DFT results

Task: estimate the r2SCAN+rVV10 result for BaFeSeO6 in P312 (with the lattice vectors of BaFeTeO6) (remark: doubtful: a control may not isolate what it is meant to, or may not be quite as described).
Answer: largest local spin magnetic moment μ<sub>spin</sub> 1.792 μB

Task: estimate the hybrid DFT (HSE06) result for Al<sub>3</sub>PtNi<sub>2</sub> in No. 65.
Answer: computed band gap E<sub>g</sub> 0.00 eV

Q: What does PET-OMat-S (machine-learned potential) give for Pb2Zn2STe3 in Pm?
A: The B<sub>0</sub> is 32 GPa.

Task: estimate the DFT (PBEsol) result for CsNO2 in Amm2.
Answer: effective mass of electrons 2.46 mₑ

Task: estimate the MACE-MPA-0 (machine-learned potential) result for SnInAu<sub>2</sub> in No. 6.
Answer: lowest zone-center optical phonon frequency (negative if imaginary) 30.22 cm^-1

Task: estimate the DFT (r2SCAN) result for TiGaSi in Cmcm.
Answer: electron-phonon coupling strength λ 0.389 and electronic mean free path ℓ at room temperature 7.598 nm

Q: What does hybrid DFT (HSE06) give for In<sub>4</sub>GaP<sub>2</sub>As<sub>3</sub> in No. 44 (under biaxial strain of +1% in the (001) plane)?
A: The computed E<sub>g</sub> (direct) is 0.770 eV, the energy difference ΔE with respect to the unstrained lattice is 1.511 meV/atom and the average in-plane stress (σ<sub>xx</sub> + σ<sub>yy</sub>)/2 (tensile > 0) is 0.916 GPa.

Q: What does v2-sregTM give for K2NiF4-type C2S in No. 139 (+0.8% axial strain in the [110] direction)?
A: The computed band gap E<sub>g</sub> is 4.43 eV.

Q: What does DFT (PBEsol) give for LaGdON in No. 10 (remark: doubtful: the cell and its end members may not have kept one structure)?
A: The excess enthalpy over a mechanical mixture of R-3m GdLaO<sub>2</sub> and R-3m GdLaN<sub>2</sub> is -63.59 meV/atom.

Q: What does DFT (r2SCAN) give for B<sub>5</sub>N<sub>3</sub>P<sub>2</sub> in No. 44?
A: The volume is 8.0 Å3/atom.

Q: What does r2SCAN+rVV10 give for ZrHfFe<sub>2</sub>Mn<sub>2</sub>Si<sub>4</sub> in No. 21?
A: The formation enthalpy is -0.61 eV atom⁻¹.

Task: estimate the DFT (PBEsol) result for Al<sub>4</sub>P<sub>3</sub>As in No. 115 (under biaxial strain of -1% in the (001) plane).
Answer: volume 20.8 Å3/atom

Task: estimate the DFT (PBEsol) result for Pb2CdS3 in Immm.
Answer: volume 23.6 Å3/atom

Q: What does CHGNet 0.3.0 (machine-learned potential) give for GaAl<sub>3</sub>Fe<sub>2</sub> in No. 5 (under biaxial strain of +1% in the (001) plane)?
A: The volume is 13.2 Å3/atom.

Q: What does r2SCANh give for γ-indium(II) selenide in No. 160 (under biaxial strain of -1.2% in the (0001) plane)?
A: The computed band gap E<sub>g</sub> is 1.50 eV.
When unstrained InSe (R3m) is measured, the band gap is 1.26 eV (300 K, Photoluminescence).

Q: What does DFT (r2SCAN) give for CuRu<sub>4</sub>MoNb<sub>2</sub> in No. 123?
A: The density of electronic states g(E) within roughly 0.2 eV on either side of the Fermi level is 0.568 states/eV per atom.

Q: What does PET-MAD-S 1.6 (machine-learned potential) give for Mo<sub>4</sub>N<sub>3</sub> in No. 166?
A: The formation enthalpy is -0.19 eV atom⁻¹.

Task: estimate the MS2 result for TiSeTe in No. 156 (lattice parameters set to MnSeTe values).
Answer: density of electronic states g(E) within roughly 0.2 eV on either side of the Fermi level 0.382 states/eV per atom and ⟨v<sub>F</sub>⟩ 2.780 10⁵ m/s

Q: What does DFT (r2SCAN) give for Sc3Ru3Ge2Si in P-62m?
A: The unit cell dimension a is 6.957 Å, the length of lattice vector c is 3.383 Å, the calculated density is 7.160 g/cm³ and the mean nearest-neighbour (NN) spacing is 2.572 Å.

Q: What does hybrid DFT (HSE06) give for Mo2Ru4AgAl in R-3m (-3.6% uniaxial deformation along [0001])?
A: The lowest zone-center optical phonon frequency (negative if imaginary) is 128.9 cm^-1.

Task: estimate the vdW-DF-cx result for AlSc<sub>5</sub>YN<sub>7</sub> in No. 160 (-3% axial strain in the [1-100] direction).
Answer: computed band gap E<sub>g</sub> 0.00 eV

Q: What does PET-MAD-S 1.6 (machine-learned potential) give for zinc-blende SiGe in No. 216 (+2.4% shear deformation between [001] and [110])?
A: The energy difference ΔE with respect to the unstrained lattice is 2.206 meV/atom and the σ<sub>shear</sub> is 1.385 GPa.

Task: estimate the SCAN+rVV10 result for AuLaAs in No. 109.
Answer: volume 23.4 Å3/atom

Task: estimate the SG4 result for AlNi<sub>4</sub> in No. 87.
Answer: density of electronic states g(E) within roughly 0.4 eV on either side of the Fermi level 1.331 states/eV per atom